Computed values

Formula; Symmetry; System; Method; Remark; Result; experimental value
NiAs-type PtSb; P63/mmc; (11-20) surface, 10.6 Å film; DFT-PBE; -; work function φ 4.62 eV; -
CrSiTe3; No. 148; isolated sheet, 2 layers; HSEsol; doubtful: the step to a band edge, which was taken from another method's bands, may not hold here; EA 4.48 eV; -
3C-SiC; -; neutral v_C, 54-atom cell, C-rich; MACE-MPA-0 (machine-learned potential); -; defect formation enthalpy ΔH_f 3.16 eV; -
Au2Ni3Sn2; No. 12; -; DFT-PBEsol; -; density of states within about 0.2 eV of the Fermi energy 0.676 states/eV per atom; -
Sc2InN3; -; (001)-oriented film, about 10 Å thick ({110} on the underlying cubic axes); DFT-HSE06; -; EA 2.56 eV; -
4H-Ge (0001); -; 20.0 Å film, hydrogen-capped; rSCAN; -; calculated minimum vertical band gap 0.234 eV; -
TiN; -; S_N, 25% S; DFT-PBE; -; density of states within about 0.4 eV of the Fermi energy 0.585 states/eV per atom; -
W2CoPtP2 (100); No. 31; 5.9 Å film; DFT-PBEsol; doubtful: it includes the strain energy of another functional's geometry; specific surface energy 2.12 J/m^2; -
HfZrCrN3 (110); No. 107; 4.5 Å film; DFT-PBE; -; total magnetic moment per atom 0.45 μB per atom; -
InP (110); -; 12.6 Å film; HSE06@PBE; -; EA 3.98 eV; electron affinity = 4.4 eV ((110) face, derived from the photoelectric threshold)
BiS2 (001); No. 12; 22.0 Å film; PBE0@PBE; -; calculated bandgap 2.32 eV; BiS2 (monoclinic high-pressure phase, C2/m): band gap = 1.1 eV (powder, UV-Vis-NIR spectroscopy)
AgAuIn2O4; P-6m2; (11-20) surface, 6.6 Å film; DFT-PBEsol; -; "⟨d_NN⟩ 2.050 Å; slab thickness between the outermost nuclei 5.064 Å; smallest interatomic separation 2.015 Å"; -
Hg2SSe; P3m1; -; SevenNet-l3i5 (machine-learned potential); -; B_0 45 GPa; -
Ta2NbSi6; No. 21; -; r2SCAN+rVV10; -; calculated bandgap 0.00 eV; -
ordered In0.5Al0.5As0.5Sb0.5 (11-20); No. 160; 8.8 Å film; DFT-r2SCAN; -; EA 3.98 eV; -
rhombohedral Bi2Te3; R-3m; -; DFT (LDA); -; calculated minimum vertical band gap 0.344 eV; smallest direct gap = 0.18 eV
monoclinic HfO2 (001); -; 5.2 Å film; DFT-PBE; -; specific surface energy 1.16 J/m^2; -
ordered Si0.5Ge0.25Sn0.25 (11-20); No. 160; 4.1 Å film, hydrogen-capped; DFT-PBEsol; -; EA 2.97 eV; -
beta-Si3N4; P63/m; -; PET-OMat-S (machine-learned potential); -; cell volume per atom 10.6 Å3/atom; volume = 10.40 Å³/atom (295 K, diffraction)
GeSi5C5Sn; P3m1; -; DFT-PBE; -; "lattice constant a 3.254 Å; c-axis lattice parameter 16.81 Å"; -
ordered Na0.5Li0.5Ta0.5Nb0.5O3; No. 146; -; rSCAN; doubtful: it includes the strain energy of another functional's geometry; enthalpy of formation -2.81 eV per atom; -
RuIrNiCu; Pmm2; -; PET-OMat-S (machine-learned potential); -; lowest zone-center optical phonon frequency (negative if imaginary) 116.2 cm⁻¹; -
ordered BiTe0.5Se0.5; No. 156; I_Se (site 1 of 3), 1 in 9; PBE+D3(BJ); -; "lattice constant a 4.360 Å; c-axis lattice parameter 23.23 Å; mean distance between the dopant and its 3 nearest neighbours 3.228 Å; volume change per atom 2.308 %"; -
fluorite-type CoSi2; No. 225; neutral Co_Si, 24-atom cell; DFT-PBEsol; -; "density of states within about 0.4 eV of the Fermi energy 0.410 states/eV per atom; spin polarization near the Fermi level -0.48 %; total spin moment per cell 0.847 μ_B"; -